First-principles data

[r²SCAN] orthorhombic Al3Ga2Y3 (space group Cmcm, no. 63): computed band gap = 0.00 eV
[r²SCAN] monoclinic O6Rb3Tb2Y (space group C2/m, no. 12) (remark: 4f levels left out): computed band gap = 4.08 eV
[HSE] Zn-kapellasite (Cl2Cu3H6O6Zn): computed band gap = 3.81 eV
[r²SCAN] cubic FeHfIrZr (space group F-43m, no. 216): computed band gap = 0.00 eV
[HSE] Tl2Ti2O5 (space group C2/m): computed band gap = 3.33 eV
[HSE] Li3Ce2TiSe6 (space group C2/m): computed band gap = 2.05 eV
[r²SCAN] hexagonal CoHf9Mo4 (space group P6_3/mmc, no. 194): computed band gap = 0.00 eV
[HSE] C24H32FeN2O10 (space group P-1): computed band gap = 1.67 eV
[HSE] monoclinic C9H10N2OS (space group P2_1, no. 4): computed band gap = 3.60 eV
[HSE] tetragonal Ag2AlSe4Sn (space group I-4, no. 82): computed band gap = 0.00 eV
[HSE] tetragonal F5NbORb2 (space group I4mm, no. 107): computed band gap = 6.47 eV
[HSE] Co3Cr3Sb2O16 (space group P1): computed band gap = 2.08 eV
[HSE] CaPS4 (space group P-1): computed band gap = 3.44 eV
[r²SCAN] orthorhombic GeMnO (space group Imm2, no. 44): computed band gap = 0.00 eV
[r2SCAN+U] orthorhombic LaO8Sr3V2 (space group Amm2, no. 38): computed band gap = 0.68 eV
[HSE] Ba2AlPaO6 (space group Fm-3m): computed band gap = 5.13 eV
[GW (G0W0 from r2SCAN)] orthorhombic Ag2S4SiZn (space group Pmn2_1, no. 31): computed band gap = 2.74 eV; vs lab value: Ag2S4SiZn (Pc): optical gap 3.28 eV (at an unstated temperature, by diffuse reflectance spectroscopy)
[HSE] monoclinic Ir2S5Sn (space group P2/m, no. 10): computed band gap = 1.75 eV
[HSE] triclinic Bi2CrMnO6 (space group P1, no. 1): computed band gap = 2.05 eV
[r2SCAN+rVV10] cubic FrK2Sb (space group Fm-3m, no. 225): computed band gap = 1.36 eV
[r²SCAN] hexagonal Ir3VZr2 (space group P6_3/mmc, no. 194): computed band gap = 0.00 eV
[r²SCAN] Ca2Au2InAl3 (space group Cm): computed band gap = 0.00 eV
[HSE] tetragonal CuF3Fr (space group I4/mcm, no. 140): computed band gap = 4.96 eV
[HSE] BaAgPuSe3 (space group Cmcm): computed band gap = 1.48 eV
[r2SCAN+U] tetragonal F4RbTi (space group P4/mbm, no. 127): computed band gap = 2.19 eV
[r2SCAN+rVV10] trigonal SeTeW (space group P-3m1, no. 164): computed band gap = 0.58 eV
[HSE] orthorhombic Br8OPa2 (space group Immm, no. 71): computed band gap = 3.23 eV
[HSE] monoclinic CuLaSeTe (space group P2_1/c, no. 14): computed band gap = 1.02 eV
[r²SCAN] orthorhombic Au4Sr2Zn5 (space group Fmmm, no. 69): computed band gap = 0.00 eV
[HSE] triclinic Ac2MnNpO8 (space group P-1, no. 2): computed band gap = 2.41 eV
[r²SCAN] tetragonal MgSr4Zn3 (space group P4/mmm, no. 123): computed band gap = 0.00 eV
[HSE] monoclinic Pb2S8Sn3 (space group C2/m, no. 12): computed band gap = 1.21 eV